CsRbInGaO4 (#82), 3 GPa | optB88-vdW | volume per atom: 18.2 Å^3/atom
Cu3TaS2Te2 (Cmm2), at 6 GPa | CHGNet 0.3.0 (machine-learned potential) (remark: doubtful: it relaxed to a cell whose proportions differ from the given one's by over 8%) | volume per atom: 20.0 Å^3/atom
β-GaSe, 0.5 GPa | r2SCAN+D3(BJ) | volume per atom: 24.1 Å^3/atom; vs measured: GaSe (P63/mmc) at ambient pressure: volume 24.24 Å³/atom (diffraction)
ZrTiAl6 (P4/mmm) | DFT-PBEsol | volume per atom: 16.1 Å^3/atom
HfTa2N (#129) | r2SCAN+D3(BJ) | volume per atom: 14.9 Å^3/atom
LaCd2 (#191) | DFT (r2SCAN) | volume per atom: 26.8 Å^3/atom
Heusler TiNi2Ga (Fm-3m) | PET-OMat-S (machine-learned potential) | volume per atom: 12.7 Å^3/atom; vs measured: volume 12.71 Å³/atom (diffraction)
NbInGa (Cmcm) | BEEF-vdW | volume per atom: 18.9 Å^3/atom
Ba5Ta4O15 (#164), (0001)-plane biaxial strain: +2% | PET-OMAD-S+D3(BJ) (machine-learned potential) | volume per atom: 14.2 Å^3/atom; vs measured: unstrained Ba5Ta4O15 (P-3m1): volume 14.29 Å³/atom (298 K, diffraction)
NaBeN (Cmce) | DFT-PBEsol | volume per atom: 10.9 Å^3/atom
RbInSe (Cmcm), +2% uniaxial strain along [010] | hybrid DFT (HSE06) | volume per atom: 34.4 Å^3/atom
Rh3AuZn2 (#123) | DFT (r2SCAN) | volume per atom: 14.1 Å^3/atom
InAl2As3 (#44), (001)-plane biaxial strain: -3.6% | PET-MAD-S 1.6 (machine-learned potential) | volume per atom: 23.7 Å^3/atom
Sn2HfO4 (#135) | DFT-PBEsol | volume per atom: 17.0 Å^3/atom
YAsO3 (R3m) | DFT (r2SCAN) | volume per atom: 17.4 Å^3/atom
Al3PAsSb (#20) | BEEF-vdW | volume per atom: 24.7 Å^3/atom
Pd3Cu5 (Cmmm) | SevenNet-0 (machine-learned potential) | volume per atom: 13.4 Å^3/atom
In2BAlAs4 (R3m) | hybrid DFT (HSE06) | volume per atom: 23.3 Å^3/atom
LuSbS4 (C2/c) | hybrid DFT (HSE06) | volume per atom: 22.3 Å^3/atom
Sn4HfS4Se6 (P3m1) | optB88-vdW | volume per atom: 25.6 Å^3/atom
LaTaN2Se (#99) | DFT-PBEsol | volume per atom: 18.5 Å^3/atom
HfTeH2 (#160) | vdW-DF-cx | volume per atom: 13.6 Å^3/atom
HfTi2V6Mn3 (#71), (001)-plane biaxial strain: -2.4% | PET-OMat-S (machine-learned potential) | volume per atom: 13.4 Å^3/atom
NbRu7 (Cmm2) | DFT-PBEsol | volume per atom: 13.8 Å^3/atom